C<sub>20</sub>H<sub>8</sub>S<sub>2</sub> in P2<sub>1</sub>/c; DSH; theoretical smallest direct gap 3.562 eV
InAl<sub>5</sub>SbAs<sub>5</sub> in Pmm2; Hartree-Fock; theoretical smallest direct gap 6.533 eV
Cs<sub>2</sub>Zn<sub>2</sub>SbP in P-6m2; HSE06; theoretical smallest direct gap 0.423 eV; median energy of the optical transitions 4.007 eV
MoCl4 in C2/m; r2SCAN+rVV10 (remark: doubtful: the cells may be in different spin or electronic states, so their differences needn't come from the stated change); theoretical smallest direct gap 0.241 eV
LiNaPb<sub>2</sub>Cl<sub>6</sub> in R3; MS1; theoretical smallest direct gap 4.383 eV
Cd2Hg4S3Se3 in P3m1, +3.6% biaxial strain in the (0001) plane; PBEsol (remark: doubtful: the gap is so narrow that the bands may be crossed or inverted); theoretical smallest direct gap 0.018 eV
C<sub>32</sub>H<sub>34</sub>N<sub>2</sub>O<sub>2</sub>S<sub>2</sub> in P-1, pressurized to 1.5 GPa; mTASK; theoretical smallest direct gap 1.318 eV
AlGaSe<sub>3</sub> in Pmm2; r2SCAN; theoretical smallest direct gap 1.387 eV
Cd<sub>2</sub>SeTe in P3m1; PBEsol (remark: doubtful: the gap is so narrow that the bands may be crossed or inverted); theoretical smallest direct gap 0.083 eV
Sr<sub>2</sub>Ca<sub>2</sub>MgCdP<sub>4</sub> in Cm, +2% strain along the [100] axis, no transverse cell relaxation; HSE06; theoretical smallest direct gap 2.015 eV
PdSnS in Pca2<sub>1</sub>; HSE06; theoretical smallest direct gap 0.631 eV
MoSSe in P3m1; rev-vdW-DF2; theoretical smallest direct gap 1.027 eV
Sr3IrC3P2N in Pm; LAK; theoretical smallest direct gap 0.676 eV
LaLuO<sub>3</sub> in P3m1, +1.5% strain along the [11-20] axis, no transverse cell relaxation; PBEsol; theoretical smallest direct gap 4.340 eV [expt.: unstrained LaLuO3 (perovskite, Pnma): optical gap = 5.6 eV]
LaYO<sub>3</sub> in P-6m2, (0001) plane strained biaxially by -1.6%; r2SCAN; theoretical smallest direct gap 2.572 eV
orthorhombic perovskite MgGeO<sub>3</sub>; RS-DDH; theoretical smallest direct gap 5.733 eV [expt.: MgGeO3 (Pbca): optical gap = 5.68 eV (polycrystal, 295 K, diffuse reflectance)]
Cu<sub>2</sub>HgSiSeS<sub>2</sub>Te in Cm, +3% strain along the [001] axis, no transverse cell relaxation; revM11; theoretical smallest direct gap 5.638 eV
MnAlB in C2/m, (001) plane strained biaxially by +3.6%; HISS; theoretical smallest direct gap 0.806 eV; energy relative to the unstrained cell 31.15 meV/atom; mean in-plane stress, positive in tension 13.12 GPa
Ta<sub>4</sub>Os<sub>2</sub>NiPdSn<sub>4</sub> in I-4; PBEsol; theoretical smallest direct gap 0.812 eV
PbBF<sub>5</sub> in Pmn2<sub>1</sub>; r2SCAN; theoretical smallest direct gap 6.147 eV
ZnSiSbAs in I2<sub>1</sub>2<sub>1</sub>2<sub>1</sub>; HSE06; theoretical smallest direct gap 1.048 eV
BaSr<sub>2</sub>MgTe<sub>4</sub> in P2/m; optB88-vdW; theoretical smallest direct gap 1.418 eV
B<sub>2</sub>ClBr<sub>5</sub> in Pm; r2SCAN; theoretical smallest direct gap 4.549 eV
AgBGeSe<sub>4</sub> in I-4; HSE06; theoretical smallest direct gap 2.518 eV; median energy of the optical transitions 5.668 eV